First-principles data

Compound	Symmetry	System	observed	Theory	Remark	Result
SiH3Br	Cmc21	at 2 GPa	-	PBE0	-	computed minimum direct energy gap 6.678 eV
Ca<sub>2</sub>Cd<sub>3</sub>ZnO<sub>6</sub>	C2	-	-	HSE06	-	V/N 19.4 Å3/atom
Ba2Ni2In	R-3m	at 4 GPa	-	LDA	-	computed band gap 0.00 eV
Mg2Er	Fd-3m	-	Mg2Er (P63/mmc): ordered moment 7.6 μB (for Er, 3.7 K, neutron powder diffraction)	PBEsol+SOC	-	electronic DOS in a window of about ±0.2 eV centered on the Fermi energy 2.922 states/eV per atom; maximum local spin moment 2.247 μB; max. abs. orbital moment on a single atom 3.350 μB
Cs2SrMg2S4	C2/m	-1.6% biaxial strain in the (001) plane	-	HSE06	-	unit-cell parameter a 16.10 angstrom; b 4.185 angstrom; lattice parameter c 8.261 angstrom; mass density 3.342 g/cm3; nearest-neighbor distance averaged over all atoms 2.727 angstrom; minimum first-shell distance around S 2.379 angstrom
LiCa3Ru2Ga6	R3m	-	-	optB88-vdW	doubtful: it includes the strain energy of another functional's geometry	mixing energy relative to Ca<sub>2</sub>RuGa<sub>3</sub> and Li<sub>2</sub>RuGa<sub>3</sub> in the R-3m structure 6.680 meV/atom
V<sub>2</sub>CrCo<sub>6</sub>Al<sub>3</sub>	Immm	-	-	PET-OMat-S (machine-learned potential)	-	bulk modulus 192 GPa
Mg2VTaN4	P2/m	-	-	PBEsol+SOC	-	electronic DOS in a window of about ±0.2 eV centered on the Fermi energy 0.360 states/eV per atom; maximum local spin moment 1.183 μB; max. abs. orbital moment on a single atom 0.023 μB
Ca2BiSb2	Immm	+2.4% biaxial strain in the (100) plane	-	r2SCAN	-	maximum first-shell Sb–neighbour separation r<sub>max</sub> 3.515 angstrom; strain perpendicular to the (100) plane -2.221 %
spinel Hf<sub>3</sub>N<sub>4</sub>	-	-	Hf3N4 (I-43d): band gap 1.8 eV (at an unstated temperature, by x-ray absorption and emission)	B3PW91	-	computed band gap 2.27 eV
V2CoSi2	Immm	-	-	PBEsol	-	bulk modulus 211 GPa
Ta<sub>2</sub>Pd	Fmmm	-	-	PBEsol	-	electronic DOS in a window of about ±0.2 eV centered on the Fermi energy 0.742 states/eV per atom; average Fermi velocity 4.571 10⁵ m/s; VRH shear modulus G 67.20 GPa; E<sub>Hill</sub> 182.9 GPa; unscreened plasma energy averaged over polarisation directions 5.776 eV; directionally averaged resistivity–mean free path product 8.346 10⁻¹⁶ Ω m²
Ta<sub>2</sub>W<sub>2</sub>CN<sub>3</sub>	P3m1	-	-	HSE06	doubtful: it includes the strain energy of another functional's geometry	enthalpy of formation -0.64 eV/atom
BaPd<sub>2</sub>Sn<sub>2</sub>	C2/m	+2.4% [100] uniaxial strain, lateral dimensions fixed	-	PBEsol	-	computed band gap 0.00 eV
Cs<sub>2</sub>Ga<sub>2</sub>BrCl<sub>5</sub>	P1	under biaxial strain of +1% in the (001) plane	-	PBEsol	-	maximum first-shell Cs–neighbour separation r<sub>max</sub> 3.889 angstrom; strain perpendicular to the (001) plane -0.356 %
GeSc2SeTe3	R3m	-	-	SCAN	-	electronic DOS in a window of about ±0.2 eV centered on the Fermi energy 0.106 states/eV per atom